DFT results

crystal  symmetry  case  method  remark  result  lab value
CuGa3As2Se2  P-4m2  Ge substituting for As, 1 in 8  HSE06  -  substitution energy E_sub 1.47 eV  -
bismuth tellurochloride  P6_3mc  -  HSE06@PBE  -  calculated Eg 1.74 eV  band gap 0.77 eV (an absorption edge that doping may raise slightly, at 5 K, by infrared transmission, on thin flakes)
ScVO3  R3c  -  r2SCAN  -  D_calc 4.399 g/cm³; average distance from each atom to its closest neighbor 2.001 Å; a 5.193 Å; lattice constant c 13.96 Å; V–neighbour distance averaged over the 6 closest atoms 2.030 Å; Sc–neighbour distance averaged over the 6 closest atoms 2.130 Å  -
Ti2NbB4  Immm  point defect V(B)[0] (3-fold site), 35-atom cell  r2SCAN+rVV10  -  DOS within ~0.4 eV of EF 0.339 states/eV per atom  -
Cd3STe2  Imm2  -  r2SCAN  -  volume per atom 31.6 Å³ per atom  -
calcium orthovanadate  C2/m  point defect Te(Ca) (site 2 of 2), 1 in 12  HSE06  -  substitution energy E_sub 7.72 eV  -
AcHO2  P21/m  -  BEEF-vdW  -  calculated Eg 3.36 eV  -
manganese aluminum  Pm-3m  point defect Be(Mn), 25% Be  PBEsol+DMFT  -  largest lasting magnetic moment of any d shell in the paramagnetic regime 1.511 μB; largest instantaneous d-shell moment m_inst 2.318 μB  -
ScPtAl  Pnma  (0 0 1) surface, 15.0 Å film  HSE12s+SOC  -  DOS within ~0.2 eV of EF 0.441 states/eV per atom  -
TiV2Sb  P4_2/mmc  neutral vanadium-on-titanium antisite, 32-atom cell, from the pure elements  r2SCAN  -  formation energy 0.05 eV  -
ordered HfS1.5Se0.5  P2_1/m  atomically thin sheet, 3 layers  r2SCAN+rVV10  -  electron affinity (EA) 5.14 eV  -
Ba8Ir4CuAu3  R3m  -  optPBE-vdW  doubtful: it includes the strain energy of another functional's geometry  ΔEf -0.33 eV per atom  -